rhombohedral iridium indium oxide (IrIn₆O₁₂) in R3̄, rhombohedral, -0.5% uniaxial strain along [0001] by MACE-MPA-0+D3(BJ) (machine-learned potential) => energy relative to the unstrained cell 0.148 meV/atom, uniaxial stress, positive in tension -0.757 GPa
tetragonal Pb₂GeSiP₄ in I4̄, tetragonal by PET-OMat-S (machine-learned potential) => volume 24.1 Å³ per atom
NiAl in P213 by r2SCAN-L (remark: doubtful: it includes the strain energy of another functional's geometry) => formation energy -0.63 eV per atom; vs measured: NiAl (B2, Pm-3m): formation enthalpy -120 kJ/mol
cubic lithium yttrium rhodium antimonide (LiYRhSb) in F4̄3m, cubic by AM05 => lowest optical phonon at the zone centre (negative if imaginary) 137.2 cm⁻¹
AlInCl6 in C2/c by MACE-MPA-0+D3(BJ) (machine-learned potential) => volume 25.0 Å³ per atom
tetragonal magnesium silver aluminum selenide (Mg₂AgAlSe₄) in I4̄2m, tetragonal by DFT-r2SCAN => elastic Debye temperature 237.4 K
tetragonal lead germanide (PbGe₉) in I4̄m2, tetragonal by MACE-MPA-0 (machine-learned potential) => volume 25.0 Å³ per atom
tetragonal Hf-Fe-Al compound HfFe₄Al₈ in I4/mmm, tetragonal, at 7.5 GPa by DFT-r2SCAN => density of states within about 0.4 eV of the Fermi level 0.408 states/eV per atom, spin polarisation near the Fermi level -24.15 %, largest spin moment on one atom 1.708 μB
tetragonal hafnium nickel zinc germanide (HfNi₄Zn₂Ge) in P4/mmm, tetragonal by DFT-r2SCAN => formation energy -0.29 eV per atom
L12 CoPt₃ by PBEsol+SOC => magnetic moment 0.69 μB per atom; vs measured: saturation moment per atom 0.61 μB
tetragonal Mn-Cr compound Mn₇Cr in I4/mmm, tetragonal by MACE-MPA-0 (machine-learned potential) => elastic constant C44 121.4 GPa, Poisson's ratio (Hill average) 0.172, longitudinal speed of sound in a polycrystal 4.792 km/s, transverse speed of sound in a polycrystal 3.017 km/s, elastic Debye temperature 441.5 K
tetragonal Sr-Fe-Hg-Ga compound SrFeHgGa₂ in P4/mmm, tetragonal by vdW-DF (remark: not the ground state; doubtful) => density of states within about 0.2 eV of the Fermi level 0.426 states/eV per atom
rhombohedral magnesium cadmium zinc oxide (MgCdZn₂O₄) in R3m, rhombohedral, +3% biaxial strain in the (11-20) plane by DFT (LDA) => hole mass (harmonic mean over directions) 0.438 m_e, energy relative to the unstrained cell 14.64 meV/atom, mean in-plane stress, positive in tension 6.458 GPa
monoclinic tantalum platinum telluride (TaPtTe₄) in P2/m, monoclinic by rev-vdW-DF2 => volume 27.2 Å³ per atom
rhombohedral HfZr₂S₃Se₃ in R3, rhombohedral by DFT (LDA) => onset of strong absorption (10 per μm) 1.274 eV, reflectance at 589 nm 49.45 %, refractive index at 589 nm 3.135, extinction coefficient at 589 nm 2.777, refractive index at 193 nm 1.754, extinction coefficient at 193 nm 2.106
cubic Ba₂AlSbO₆ in Fm3̄m, cubic, on the lattice of Sr2AlSbO6 by PBE0@PBE => calculated band gap 4.81 eV
spinel cobalt ferrite, at 1.5 GPa by DFT-r2SCAN => lattice constant a 8.420 Å, density 5.221 g/cm³, mean distance to the nearest neighbour 1.977 Å, shortest distance from Fe to its first shell of neighbours 2.032 Å, longest distance from Fe to its first shell of neighbours 2.032 Å, change in volume -0.788 %; vs measured: CoFe2O4 (H1_1 (spinel type), Fd-3m) at ambient pressure: a = 8.4 Å (diffraction); CoFe2O4 (spinel, Fd-3m) at ambient pressure: density 5.29 g/cm³ (X-ray density)
rhombohedral thallium tantalum fluoride (TlTaF₆) in R3̄, rhombohedral by DFT (LDA) (remark: doubtful: it includes the strain energy of another functional's geometry) => formation energy -3.14 eV per atom
orthorhombic hafnium chromium silicide (Hf₂CrSi₆) in C222, orthorhombic by DFT-PBEsol => formation energy -0.47 eV per atom
monoclinic Hf₂CN in C2/m, monoclinic, at 1.5 GPa by DFT-r2SCAN => density of states within about 0.2 eV of the Fermi level 0.211 states/eV per atom
tetragonal neodymium iridium phosphide (NdIrP) in I4₁md, tetragonal by DFT-PBEsol => formation energy -1.17 eV per atom
cubic cobaltic oxide (Co₂O₃) in Ia3̄, cubic by DFT-PBEsol => calculated band gap 0.17 eV; vs measured: Co2O3 (phase not stated): band gap 1.8 eV (approximate value)
monoclinic Si₂C₃ in C2/m, monoclinic, +1% uniaxial strain along [100] by PBEsol+D3(BJ) => volume 9.9 Å³ per atom
monoclinic sodium manganese bismuth oxide (Na₃Mn₂BiO₆) in C2/m, monoclinic, at 5 GPa by r2SCAN+rVV10 => calculated smallest direct gap 1.322 eV
rhombohedral Pb₂Ge₃Se₅ in R3̄m, rhombohedral by r2SCAN+rVV10 (remark: doubtful: the gap is so narrow that the bands may be crossed or inverted) => calculated band gap 0.14 eV
monoclinic magnesium mercury zinc sulfide (Mg₃HgZn₂S₆) in Cm, monoclinic by DFT-PBEsol => hole mass (harmonic mean over directions) 0.584 m_e
Na2Hg2CaBi2 in R-3m by PET-MAD-S 1.6 (machine-learned potential) => lowest optical phonon at the zone centre (negative if imaginary) 29.95 cm⁻¹
Mg3SnSe2Te2 in R3m by DFT-r2SCAN => volume 25.0 Å³ per atom
TaMn4Mo5 in P4/mmm by DFT-PBEsol => density of states within about 0.2 eV of the Fermi level 1.217 states/eV per atom, spin polarisation near the Fermi level 41.09 %, shear modulus (Hill average) 64.28 GPa, Young's modulus (Hill average) 176.6 GPa, elastic constant C11 291.6 GPa, elastic constant C12 210.1 GPa
orthorhombic Sc₅SbTe₄ in Immm, orthorhombic by DFT-HSE06 => formation energy -1.24 eV per atom
hexagonal U-Co-Ga compound UCoGa in P6̄2m, hexagonal by optB88-vdW+SOC => magnetic moment 0.31 μB per atom; vs measured: saturation moment per atom 0.1867 μB (1.8 K, spontaneous magnetisation along c)
trigonal Ag-Cu-Al compound AgCu₃Al₆ in P3m1, trigonal by DFT-HSE06 (remark: without LO-TO splitting) => highest zone-center phonon 339 cm⁻¹